Mn5Ga3 (Cmmm) was studied in r²SCAN, where its maximum on-site magnetic moment equals 3.54 μB, its J_s equals 0.00 T, its spin polarization ratio at the Fermi energy (absolute value) equals 0.00 % and its energy of the lowest non-ferromagnetic order relative to the ferromagnetic state equals -62 meV per magnetic atom.
In the lab, Bi2NiMnO6 (monoclinic double perovskite, C2) shows a saturation moment per atom of 0.41 μB (ceramic, 5 K, magnetic hysteresis loop). Within r²SCAN, bismuth nickel manganese oxide (Bi₂NiMnO₆) (P2₁/c) is found to have a maximum on-site magnetic moment of 2.61 μB, a J_s of 0.51 T and an energy of the lowest non-ferromagnetic order relative to the ferromagnetic state of 4 meV per magnetic atom.
scandium titanium oxide (Sc₃TiO₆) (R3̄) was studied in r²SCAN (remark: the magnetic order is undecided), where its maximum on-site magnetic moment equals 0.67 μB, its J_s equals 0.10 T and its energy of the lowest non-ferromagnetic order relative to the ferromagnetic state equals 0.0 meV per magnetic atom.
intermetallic Fe₃Ni₃Pt₂ (Pmmm) was studied in r²SCAN, where its maximum on-site magnetic moment equals 3.28 μB, its J_s equals 1.47 T, its spin polarization ratio at the Fermi energy (absolute value) equals 42 % and its energy of the lowest non-ferromagnetic order relative to the ferromagnetic state equals 62 meV per magnetic atom.
In the lab, CrLaO3 (Pnma) shows an ordered moment of 2.8 μB (powder, for Cr, neutron diffraction). orthorhombic perovskite CrLaO₃ was studied in r²SCAN+U, where its maximum on-site magnetic moment equals 2.37 μB, its J_s equals 0.00 T and its energy of the lowest non-ferromagnetic order relative to the ferromagnetic state equals -63.2 meV per magnetic atom.
titanium selenide (TiSe) (Pnma) was studied in r²SCAN, where its maximum on-site magnetic moment equals 0.46 μB, its J_s equals 0.00 T, its spin polarization ratio at the Fermi energy (absolute value) equals 0.00 % and its energy of the lowest non-ferromagnetic order relative to the ferromagnetic state equals -9 meV per magnetic atom.
V4Mn3Os (Pmmm) was studied in r²SCAN, where its maximum on-site magnetic moment equals 2.88 μB, its J_s equals 0.07 T and its spin polarization ratio at the Fermi energy (absolute value) equals 28 %.
Within r²SCAN, Co3InN (Pm-3m) is found to have a maximum on-site magnetic moment of 1.09 μB, a J_s of 0.69 T, a spin polarization ratio at the Fermi energy (absolute value) of 51 % and an energy of the lowest non-ferromagnetic order relative to the ferromagnetic state of 82 meV per magnetic atom.
Within r²SCAN, cerium palladium platinum germanide (CePdPtGe₂) (P4/nmm) is found to have a maximum on-site magnetic moment of 0.96 μB, a J_s of 0.00 T, a spin polarization ratio at the Fermi energy (absolute value) of 0.00 % and an energy of the lowest non-ferromagnetic order relative to the ferromagnetic state of -6 meV per magnetic atom.
Within r²SCAN+U, Mn3Nb6O11 (P-3m1) (remark: the magnetic order is undecided) is found to have a maximum on-site magnetic moment of 4.21 μB, a J_s of 0.00 T and an energy of the lowest non-ferromagnetic order relative to the ferromagnetic state of -29 meV per magnetic atom.
Within PBEsol, MnPd3Zn12 (P4/mmm) is found to have a maximum on-site magnetic moment of 2.74 μB, a J_s of 0.14 T, a spin polarization ratio at the Fermi energy (absolute value) of 4 % and an energy of the lowest non-ferromagnetic order relative to the ferromagnetic state of 14 meV per magnetic atom.
As measured, Mn2TiO4 (P4322) has an ordered moment of 4.9 μB (α, for Mn, Mn I site, neutron diffraction). As measured, Mn2TiO4 (β, Fd-3m) has a saturation moment per atom of 0.071 μB. manganese titanium oxide (Mn₂TiO₄) (P4₃22) was studied in r²SCAN+U, where its maximum on-site magnetic moment equals 4.19 μB, its J_s equals 0.00 T and its energy of the lowest non-ferromagnetic order relative to the ferromagnetic state equals -42 meV per magnetic atom.
Within r²SCAN+rVV10, gadolinium copper bromide (GdCuBr) (P3̄m1) is found to have a maximum on-site magnetic moment of 7.14 μB, a J_s of 0.00 T, a spin polarization ratio at the Fermi energy (absolute value) of 0.00 % and an energy of the lowest non-ferromagnetic order relative to the ferromagnetic state of -11 meV per magnetic atom.
LuMnSn2 (Pbam) was studied in r²SCAN (remark: the magnetic order is undecided), where its maximum on-site magnetic moment equals 3.76 μB, its J_s equals 0.00 T, its spin polarization ratio at the Fermi energy (absolute value) equals 0.00 % and its energy of the lowest non-ferromagnetic order relative to the ferromagnetic state equals -2 meV per magnetic atom.
Within PBEsol, intermetallic Fe₅Co₃ (Im3̄m) is found to have a maximum on-site magnetic moment of 2.68 μB, a J_s of 2.42 T, a spin polarization ratio at the Fermi energy (absolute value) of 23 % and an energy of the lowest non-ferromagnetic order relative to the ferromagnetic state of 131 meV per magnetic atom.
Within r²SCAN, manganese hafnium fluoride (MnHfF₆) (Fm3̄m) (remark: the magnetic order is undecided) is found to have a maximum on-site magnetic moment of 4.26 μB, a J_s of 0.42 T and an energy of the lowest non-ferromagnetic order relative to the ferromagnetic state of -1 meV per magnetic atom.
KSbO3-type Ir₃Bi₃O₁₁ was studied in r²SCAN (remark: the magnetic order is undecided), where its maximum on-site magnetic moment equals 0.28 μB, its J_s equals 0.00 T, its spin polarization ratio at the Fermi energy (absolute value) equals 0.00 % and its energy of the lowest non-ferromagnetic order relative to the ferromagnetic state equals -10 meV per magnetic atom.
Within r²SCAN, lutetium iron silicide (Lu₃Fe₂Si₃) (Cmcm) is found to have a maximum on-site magnetic moment of 2.04 μB, a J_s of 0.00 T, a spin polarization ratio at the Fermi energy (absolute value) of 0.00 % and an energy of the lowest non-ferromagnetic order relative to the ferromagnetic state of -93 meV per magnetic atom.
CoFe3(PO4)4 (Pm) was studied in r²SCAN+U, where its maximum on-site magnetic moment equals 3.98 μB, its J_s equals 0.04 T and its energy of the lowest non-ferromagnetic order relative to the ferromagnetic state equals -51 meV per magnetic atom.
Within r²SCAN+U+rVV10, silver titanium fluoride (AgTiF₆) (P1̄) is found to have a maximum on-site magnetic moment of 0.61 μB, a J_s of 0.00 T and an energy of the lowest non-ferromagnetic order relative to the ferromagnetic state of -4 meV per magnetic atom.
Within r²SCAN, calcium cobalt nickel carbide (Ca₄Co₂NiC₅) (C2/m) (remark: the magnetic order is undecided) is found to have a maximum on-site magnetic moment of 0.63 μB, a J_s of 0.05 T, a spin polarization ratio at the Fermi energy (absolute value) of 16 % and an energy of the lowest non-ferromagnetic order relative to the ferromagnetic state of -3 meV per magnetic atom.
Within r²SCAN, Ca3Mn3N5 (P-1) is found to have a maximum on-site magnetic moment of 3.27 μB and a J_s of 0.00 T.
Within r²SCAN+U, BiMnO₅As (P1̄) is found to have a maximum on-site magnetic moment of 4.22 μB, a J_s of 0.00 T and an energy of the lowest non-ferromagnetic order relative to the ferromagnetic state of -4 meV per magnetic atom.
FeCo8 (I4/mmm) was studied in r²SCAN, where its maximum on-site magnetic moment equals 2.98 μB, its J_s equals 2.13 T, its spin polarization ratio at the Fermi energy (absolute value) equals 69 % and its energy of the lowest non-ferromagnetic order relative to the ferromagnetic state equals 105 meV per magnetic atom.